Within HSE06, vacancy-ordered double perovskite cesium tellurium bromide (space group Fm-3m, no. 225) is found to have a length of lattice vector a of 11.18 Å. In experiments on Cs2TeBr6 (Fm-3m), a = 10.873 Å (diffraction). Within HSE06, a (100)-oriented surface of Cl2Cs2I2Sn (space group I4/mmm, no. 139) (slab thickness = 11.1 Å) is found to have a calculated minimum vertical band gap of 2.934 eV. When bulk Cl2Cs2I2Sn (I4/mmm) is measured, the optical gap is 2.62 eV.